Simulation summary

DFT-r2SCAN predicts that monoclinic Li6Mn5O12 (space group #5) has a largest local spin magnetic moment μ_spin of 3.580 Bohr magnetons. PET-OMat-S (machine-learned potential) gives Pb6OTe5 (space group C2/m) (+2.4% biaxial strain in the (001) plane) an average volume per atom of 35 Å³ per atom. DFT-r2SCAN predicts that trigonal ScInAl2O6 (space group #164) has a directional harmonic mean hole mass ⟨1/m_h*⟩⁻¹ of 1.607 m0. CHGNet 0.3.0 (machine-learned potential) predicts that AgNa4Cl5 (space group Immm) (-3% biaxial strain in the (001) plane) has a strain energy of 3.679 meV per atom and an avg. in-plane stress (+ = tension) of -0.907 GPa. PBE+D3(BJ) predicts that hexagonal stannic oxide (SnO2) (space group #180) has a calculated min. direct gap of 2.054 eV. Measurements on SnO2 (P42/mnm) find a band gap of 3.6 eV (300 K, optical). DFT-PBEsol gives orthorhombic ordered SnS1.5Se0.5 (space group #46) a cell length a of 7.475 Å, a cell length b of 10.46 Å, a c of 7.351 Å, a ρ of 4.769 g/cm³, an average nearest-neighbor distance ⟨d_NN⟩ of 2.594 Å and a shortest Sn–X distance (X in the first shell) of 2.572 Å. vdW-DF-C09 gives hexagonal ordered Si0.5Ge0.5C (space group #187) (under biaxial strain of -2.25% in the (10-10) plane) (remark: without LO-TO splitting) a top zone-centre optical mode of 955 1/cm. MACE-MPA-0 (machine-learned potential) predicts that hexagonal silver(I) chloride (AgCl) (space group #186) has an energy relative to the rock-salt phase of -25.29 meV per atom. PET-OMat-S (machine-learned potential) gives MgNi3O4 (space group R-3m) a B_0 of 169 GPa. SevenNet-l3i5 (machine-learned potential) predicts that In4AlSb5 (space group R3m) has an average volume per atom of 35 Å³ per atom. DFT-PBE gives SiNb2N3 (space group P-3m1) a ρ of 7.230 g/cm³, an average nearest-neighbor distance ⟨d_NN⟩ of 2.061 Å, a cell length a of 2.859 Å, a c of 8.305 Å and an average Si-site bond length (6 nearest neighbors) of 1.942 Å. DFT-PBEsol gives CuAu-ordered In0.5Ga0.5P (space group #115) a ρ of 4.531 g/cm³, an average nearest-neighbor distance ⟨d_NN⟩ of 2.415 Å, a cell length a of 3.987 Å, a c of 5.684 Å and an average P-site bond length (4 nearest neighbors) of 2.450 Å. PW91 gives tetragonal ordered Ba0.5Ca0.5Hf0.5Ti0.5O3 (space group #82) (under biaxial strain of -4.5% in the (001) plane) (remark: doubtful: it includes the strain energy of another functional's geometry) a strain energy of 100.0 meV per atom. PET-OMat-S+D3(BJ) (machine-learned potential) predicts that monoclinic InGaAlSb3 (space group #8) has a lowest Γ-point phonon frequency excluding acoustic modes (imaginary reported as negative) of 28.00 1/cm. DFT (LDA) predicts that B2 MgSc (uniaxially strained by -2% along [110]) has a mean density of states in a window of roughly ±0.2 eV centred on E_F of 1.263 states/eV per atom, a ⟨v_F⟩ of 2.772 10⁵ m/s, a strain energy of 1.208 meV per atom and an axial stress under uniaxial loading (tensile positive) of -0.906 GPa. PBE+D3(BJ) gives hexagonal ordered W0.5Mo0.5Se2 (space group #187) (under biaxial strain of +2.25% in the (0001) plane) a strain energy of 13.08 meV per atom and an avg. in-plane stress (+ = tension) of 4.724 GPa.